Relaxed structures from a DFT study of interstitial Ag in As2Se3 (P21/c)

They can include metastable forms and reference structures, such as a clean host or a free molecule. Learned potentials proposed many of the starting structures, and made any amorphous part.

A periodic cell (AgAs24Se36, charge +2, net moment 1 μB), relaxed in HSE06 with forces of up to 0.11 eV/Å left:
61
Lattice="0 9.9959 0 0.1042 0 12.0943 12.9675 0 0.0064" pbc="T T T"
Ag 2.163 9.988 0.02
As 8.126 6.739 0.203
As 12.477 6.813 0.189
As 3.9 6.628 0.273
Se 4.562 8.728 1.194
Se 8.724 8.8 1.225
Se 1.88 2.25 1.417
Se 0.173 8.833 1.352
Se 6.191 2.009 1.477
Se 10.557 2.091 1.471
Se 2.315 5.878 1.94
Se 6.632 5.9 1.926
Se 10.976 6.015 1.898
As 6.084 8.002 2.938
As 10.298 8.101 2.9
As 1.819 7.978 2.97
As 4.809 3.024 3.206
As 9.184 3.079 3.204
As 0.363 3.03 3.267
Se 4.178 0.927 4.18
Se 12.863 0.885 4.203
Se 8.62 0.974 4.199
Se 4.641 7.027 4.626
Se 8.97 7.053 4.628
Se 0.374 7.061 4.66
Se 10.82 3.805 4.84
Se 1.975 3.793 4.869
Se 6.354 3.767 4.887
As 2.646 1.73 5.865
As 7.067 1.732 5.893
As 11.371 1.75 5.92
As 6.028 8.243 6.226
As 1.782 8.249 6.271
As 10.331 8.266 6.251
Se 2.458 6.19 7.271
Se 6.588 6.187 7.3
Se 11.036 6.228 7.256
Se 4.057 2.917 7.475
Se 8.425 2.946 7.516
Se 12.76 2.962 7.521
Se 8.783 9.028 7.946
Se 4.526 9.095 7.941
Se 0.256 9.061 7.958
As 4.07 6.949 8.874
As 8.214 6.924 8.94
As 12.588 6.963 8.936
As 7.101 1.898 9.246
As 2.612 2 9.166
As 11.315 1.99 9.207
Se 6.407 3.982 10.242
Se 2.119 4.099 10.197
Se 10.771 4.092 10.221
Se 2.552 7.726 10.722
Se 6.837 7.908 10.671
Se 11.21 7.982 10.666
Se 4.26 1.15 10.784
Se 8.673 1.196 10.921
Se 12.834 1.258 10.95
As 9.268 3.26 11.939
As 0.535 3.353 11.868
As 4.917 3.172 11.954

A periodic cell (AgAs24Se36, charge +1), relaxed in HSE06 with forces of up to 0.10 eV/Å left:
61
Lattice="0 9.9959 0 0.1042 0 12.0943 12.9675 0 0.0064" pbc="T T T"
Ag 2.162 9.989 0.03
As 8.115 6.728 0.207
As 12.434 6.776 0.218
As 3.845 6.623 0.263
Se 4.52 8.722 1.179
Se 8.734 8.793 1.212
Se 0.093 8.814 1.321
Se 6.211 2.028 1.468
Se 10.575 2.078 1.479
Se 1.903 2.314 1.465
Se 6.619 5.903 1.935
Se 10.926 5.972 1.926
Se 2.267 5.918 1.958
As 6.053 8.012 2.925
As 10.282 8.074 2.906
As 1.729 8.031 2.951
As 4.848 3.054 3.202
As 9.162 3.053 3.196
As 0.438 3.129 3.254
Se 8.592 0.941 4.182
Se 4.215 0.956 4.171
Se 12.893 0.977 4.173
Se 4.637 7.04 4.63
Se 8.931 7.051 4.631
Se 0.329 7.075 4.662
Se 2.051 3.839 4.884
Se 6.408 3.782 4.882
Se 10.711 3.81 4.879
As 7.077 1.734 5.893
As 2.691 1.765 5.864
As 11.373 1.756 5.893
As 6.033 8.234 6.244
As 10.316 8.252 6.246
As 1.74 8.25 6.276
Se 2.389 6.177 7.25
Se 6.672 6.174 7.259
Se 11 6.208 7.257
Se 4.105 2.938 7.478
Se 8.466 2.928 7.511
Se 12.754 2.959 7.508
Se 0.21 9.034 7.975
Se 4.524 9.015 7.972
Se 8.801 9.022 7.965
As 4.002 6.868 8.887
As 8.23 6.909 8.945
As 12.549 6.934 8.947
As 7.109 1.91 9.235
As 2.696 1.977 9.181
As 11.35 1.973 9.213
Se 6.487 4.013 10.225
Se 2.159 4.087 10.184
Se 10.767 4.071 10.215
Se 2.531 7.688 10.672
Se 6.827 7.883 10.669
Se 11.175 7.95 10.679
Se 4.324 1.192 10.814
Se 8.662 1.183 10.922
Se 12.888 1.271 10.956
As 4.968 3.219 11.931
As 9.281 3.237 11.947
As 0.582 3.37 11.875

A periodic cell (AgAs24Se36, charge -1), relaxed in HSE06 with forces of up to 0.12 eV/Å left:
61
Lattice="0 9.9959 0 0.1042 0 12.0943 12.9675 0 0.0064" pbc="T T T"
As 3.69 6.858 0.098
As 7.959 6.887 0.092
As 12.332 6.889 0.073
Se 4.327 8.883 1.184
Se 8.594 8.894 1.22
Se 12.945 8.862 1.239
Se 2.291 2.132 1.331
Se 10.591 1.951 1.478
Se 6.306 2.094 1.451
Se 10.625 6.053 1.642
Se 2.178 5.952 1.793
Se 6.467 5.985 1.785
Ag 12.518 4.839 2.801
As 5.875 8.065 2.831
As 1.535 8.014 2.865
As 10.175 8.093 2.858
As 0.834 2.697 3.158
As 4.924 3.065 3.199
As 9.309 2.934 3.273
Se 4.383 0.941 4.184
Se 8.616 0.864 4.251
Se 4.5 7.041 4.542
Se 0.182 6.944 4.559
Se 8.87 7.027 4.59
Se 0.313 0.49 4.839
Se 2.182 3.738 4.797
Se 6.523 3.805 4.843
Se 10.944 3.562 4.912
As 2.906 1.739 5.944
As 7.108 1.772 5.931
As 11.583 1.525 6.099
As 1.542 8.227 6.176
As 10.326 8.181 6.185
As 5.835 8.275 6.163
Se 6.529 6.253 7.219
Se 2.102 6.096 7.312
Se 10.903 6.129 7.258
Se 4.355 3.067 7.447
Se 8.549 2.956 7.497
Se 12.869 2.958 7.603
Se 4.225 9.044 7.779
Se 8.782 9.069 7.841
Se 12.987 8.985 7.867
As 3.689 6.914 8.868
As 12.492 6.875 8.91
As 8.095 7.014 8.872
As 2.933 2.13 9.147
As 7.136 2.025 9.225
As 11.54 2.044 9.384
Se 2.369 4.239 10.135
Se 6.633 4.123 10.261
Se 10.866 4.123 10.376
Se 11.093 8.045 10.549
Se 2.364 7.991 10.605
Se 6.706 8.072 10.559
Se 4.451 1.281 10.824
Se 8.684 1.205 10.885
Se 0.203 1.358 10.993
As 5.049 3.3 11.92
As 9.317 3.202 12.004
As 0.956 3.396 12

A periodic cell (AgAs24Se36, charge +3), relaxed in HSE06:
61
Lattice="0 9.9959 0 0.1042 0 12.0943 12.9675 0 0.0064" pbc="T T T"
Ag 2.165 9.985 0.017
As 8.13 6.739 0.213
As 12.505 6.842 0.161
As 3.944 6.628 0.276
Se 4.584 8.724 1.215
Se 8.691 8.811 1.237
Se 1.857 2.185 1.363
Se 0.231 8.851 1.366
Se 6.183 1.99 1.487
Se 10.558 2.095 1.455
Se 2.344 5.865 1.923
Se 6.628 5.888 1.924
Se 11.015 6.052 1.879
As 10.284 8.117 2.89
As 1.873 7.944 2.982
As 6.101 7.985 2.955
As 4.788 2.99 3.217
As 9.218 3.085 3.205
As 0.313 2.964 3.298
Se 12.853 0.814 4.23
Se 4.167 0.89 4.191
Se 8.651 0.99 4.21
Se 4.628 7.02 4.627
Se 8.994 7.049 4.635
Se 0.386 7.069 4.662
Se 10.944 3.798 4.778
Se 1.949 3.764 4.852
Se 6.334 3.76 4.885
As 2.635 1.71 5.866
As 7.063 1.728 5.884
As 11.38 1.745 5.936
As 6.016 8.25 6.212
As 1.798 8.263 6.267
As 10.333 8.273 6.261
Se 2.481 6.212 7.288
Se 11.05 6.237 7.259
Se 6.479 6.199 7.36
Se 4.044 2.905 7.471
Se 8.399 2.956 7.509
Se 12.776 2.965 7.521
Se 8.749 9.02 7.935
Se 0.269 9.088 7.943
Se 4.533 9.165 7.919
As 4.116 7.012 8.842
As 8.187 6.925 8.944
As 12.605 6.992 8.927
As 2.561 2.027 9.153
As 11.297 2.006 9.191
As 7.106 1.885 9.251
Se 2.091 4.104 10.215
Se 10.78 4.107 10.221
Se 6.365 3.946 10.263
Se 6.834 7.912 10.687
Se 11.216 8.002 10.657
Se 4.206 1.129 10.771
Se 2.576 7.782 10.773
Se 8.7 1.202 10.908
Se 12.809 1.258 10.931
As 0.494 3.348 11.866
As 9.267 3.273 11.93
As 4.886 3.141 11.984

A periodic cell (AgAs24Se36, charge +2, net moment 1 μB), relaxed in DD-RSH-CAM:
61
Lattice="0 9.9959 0 0.1042 0 12.0943 12.9675 0 0.0064" pbc="T T T"
Ag 2.163 9.988 0.02
As 8.137 6.739 0.202
As 12.471 6.81 0.19
As 3.914 6.614 0.264
Se 4.566 8.711 1.192
Se 8.726 8.804 1.223
Se 1.866 2.275 1.424
Se 0.151 8.822 1.36
Se 6.193 2.011 1.48
Se 10.551 2.094 1.471
Se 2.317 5.898 1.935
Se 6.648 5.905 1.931
Se 10.972 6.006 1.899
As 6.086 8.004 2.942
As 10.292 8.09 2.898
As 1.799 7.983 2.972
As 4.811 3.024 3.209
As 9.181 3.077 3.208
As 0.361 3.039 3.268
Se 4.18 0.923 4.175
Se 12.868 0.889 4.2
Se 8.615 0.971 4.197
Se 4.644 7.031 4.629
Se 8.969 7.053 4.636
Se 0.367 7.057 4.668
Se 10.808 3.812 4.845
Se 1.976 3.795 4.867
Se 6.36 3.774 4.884
As 2.656 1.737 5.861
As 7.063 1.735 5.888
As 11.367 1.753 5.911
As 6.029 8.24 6.234
As 1.776 8.244 6.275
As 10.335 8.26 6.256
Se 2.454 6.186 7.271
Se 6.6 6.183 7.298
Se 11.032 6.219 7.26
Se 4.063 2.924 7.469
Se 8.426 2.945 7.508
Se 12.758 2.957 7.516
Se 8.784 9.027 7.947
Se 4.525 9.096 7.946
Se 0.254 9.061 7.961
As 4.069 6.944 8.869
As 8.22 6.921 8.939
As 12.585 6.962 8.934
As 7.103 1.904 9.244
As 2.633 1.997 9.166
As 11.312 1.989 9.203
Se 6.418 3.985 10.245
Se 2.115 4.083 10.203
Se 10.755 4.089 10.213
Se 2.564 7.703 10.714
Se 6.844 7.904 10.673
Se 11.207 7.98 10.664
Se 4.282 1.16 10.778
Se 8.669 1.196 10.92
Se 12.829 1.275 10.953
As 9.261 3.26 11.94
As 0.52 3.369 11.875
As 4.922 3.175 11.955

A periodic cell (AgAs24Se36, charge +1), relaxed in DD-RSH-CAM:
61
Lattice="0 9.9959 0 0.1042 0 12.0943 12.9675 0 0.0064" pbc="T T T"
Ag 2.164 9.991 0.029
As 8.126 6.728 0.199
As 12.428 6.775 0.214
As 3.857 6.61 0.252
Se 4.528 8.705 1.177
Se 8.734 8.79 1.215
Se 0.078 8.803 1.33
Se 6.213 2.028 1.471
Se 10.568 2.08 1.478
Se 1.899 2.332 1.468
Se 2.27 5.933 1.949
Se 6.635 5.912 1.935
Se 10.919 5.973 1.923
As 6.052 8.011 2.931
As 10.279 8.069 2.91
As 1.717 8.032 2.956
As 4.848 3.054 3.202
As 9.159 3.055 3.197
As 0.429 3.138 3.251
Se 8.591 0.944 4.183
Se 4.218 0.954 4.167
Se 12.897 0.983 4.173
Se 4.638 7.039 4.636
Se 8.93 7.049 4.638
Se 0.328 7.066 4.668
Se 2.046 3.834 4.881
Se 6.408 3.784 4.879
Se 10.704 3.815 4.881
As 7.076 1.737 5.893
As 2.698 1.768 5.86
As 11.372 1.762 5.889
As 1.732 8.24 6.285
As 6.032 8.225 6.253
As 10.317 8.245 6.253
Se 2.39 6.169 7.253
Se 6.681 6.165 7.258
Se 10.999 6.199 7.259
Se 4.106 2.943 7.474
Se 8.467 2.931 7.507
Se 12.753 2.958 7.508
Se 0.208 9.044 7.979
Se 4.517 9.017 7.973
Se 8.802 9.03 7.966
As 4.006 6.862 8.884
As 8.234 6.913 8.94
As 12.551 6.936 8.94
As 7.116 1.915 9.235
As 2.711 1.975 9.18
As 11.347 1.975 9.213
Se 6.49 4.013 10.226
Se 2.155 4.072 10.191
Se 10.755 4.07 10.211
Se 2.535 7.668 10.667
Se 6.833 7.887 10.665
Se 11.177 7.952 10.671
Se 4.345 1.196 10.806
Se 8.663 1.179 10.924
Se 12.881 1.288 10.961
As 4.972 3.219 11.931
As 9.272 3.237 11.946
As 0.569 3.384 11.885

A periodic cell (AgAs24Se36, charge -1), relaxed in DD-RSH-CAM with forces of up to 0.11 eV/Å left:
61
Lattice="0 9.9959 0 0.1042 0 12.0943 12.9675 0 0.0064" pbc="T T T"
As 3.689 6.861 0.098
As 7.955 6.895 0.091
As 12.325 6.895 0.071
Se 4.325 8.885 1.185
Se 8.583 8.902 1.22
Se 12.944 8.863 1.24
Se 2.29 2.107 1.337
Se 10.593 1.954 1.479
Se 6.306 2.092 1.451
Se 10.608 6.063 1.63
Se 2.185 5.957 1.798
Se 6.466 5.987 1.783
Ag 12.52 4.839 2.805
As 5.872 8.065 2.83
As 1.536 8.02 2.866
As 10.165 8.096 2.853
As 0.847 2.679 3.163
As 4.927 3.066 3.198
As 9.308 2.932 3.273
Se 4.387 0.941 4.186
Se 8.614 0.863 4.251
Se 4.5 7.04 4.542
Se 0.186 6.958 4.566
Se 8.87 7.025 4.589
Se 0.321 0.501 4.833
Se 2.187 3.733 4.796
Se 6.524 3.806 4.842
Se 10.938 3.56 4.916
As 2.913 1.735 5.947
As 7.108 1.774 5.931
As 11.584 1.525 6.097
As 1.551 8.231 6.182
As 10.325 8.179 6.184
As 5.834 8.275 6.162
Se 6.527 6.253 7.219
Se 2.099 6.097 7.314
Se 10.901 6.129 7.259
Se 4.355 3.07 7.447
Se 8.547 2.958 7.498
Se 12.868 2.958 7.601
Se 4.222 9.043 7.775
Se 8.782 9.066 7.842
Se 12.989 8.985 7.865
As 3.69 6.908 8.869
As 12.492 6.874 8.908
As 8.091 7.014 8.873
As 2.935 2.133 9.148
As 7.137 2.023 9.225
As 11.541 2.045 9.383
Se 2.369 4.239 10.139
Se 6.634 4.12 10.261
Se 10.868 4.122 10.377
Se 11.094 8.049 10.545
Se 2.367 7.991 10.602
Se 6.701 8.077 10.556
Se 4.451 1.281 10.823
Se 8.686 1.203 10.883
Se 0.201 1.351 10.989
As 5.05 3.297 11.921
As 9.317 3.199 12.002
As 0.962 3.38 12.004

A periodic cell (AgAs24Se36, charge +3), relaxed in DD-RSH-CAM:
61
Lattice="0 9.9959 0 0.1042 0 12.0943 12.9675 0 0.0064" pbc="T T T"
Ag 2.165 9.985 0.017
As 8.132 6.74 0.214
As 12.497 6.836 0.172
As 3.947 6.621 0.278
Se 4.584 8.719 1.213
Se 8.688 8.811 1.242
Se 1.846 2.214 1.373
Se 0.208 8.838 1.38
Se 6.182 1.992 1.484
Se 10.558 2.097 1.454
Se 2.342 5.863 1.923
Se 6.635 5.887 1.928
Se 10.997 6.038 1.881
As 10.283 8.109 2.891
As 1.859 7.941 2.978
As 6.098 7.984 2.953
As 4.787 2.992 3.214
As 9.217 3.084 3.204
As 0.317 2.97 3.3
Se 12.852 0.82 4.228
Se 4.167 0.892 4.189
Se 8.652 0.989 4.21
Se 4.628 7.02 4.628
Se 8.993 7.048 4.64
Se 0.382 7.066 4.668
Se 10.937 3.801 4.78
Se 1.952 3.77 4.853
Se 6.335 3.76 4.882
As 2.637 1.714 5.864
As 7.064 1.728 5.882
As 11.378 1.749 5.935
As 6.017 8.246 6.213
As 1.796 8.259 6.269
As 10.333 8.272 6.263
Se 2.477 6.206 7.287
Se 11.05 6.237 7.263
Se 6.486 6.196 7.358
Se 4.048 2.909 7.466
Se 8.401 2.957 7.505
Se 12.777 2.965 7.52
Se 8.748 9.02 7.935
Se 0.269 9.086 7.945
Se 4.535 9.159 7.921
As 4.112 7.006 8.84
As 8.188 6.925 8.945
As 12.606 6.991 8.93
As 2.575 2.03 9.157
As 11.3 2.007 9.192
As 7.108 1.893 9.251
Se 2.093 4.106 10.214
Se 10.774 4.108 10.216
Se 6.383 3.959 10.261
Se 6.834 7.91 10.689
Se 11.218 7.999 10.661
Se 4.229 1.143 10.757
Se 2.587 7.754 10.763
Se 8.703 1.202 10.903
Se 12.809 1.263 10.932
As 9.266 3.272 11.928
As 0.491 3.356 11.864
As 4.894 3.148 11.974
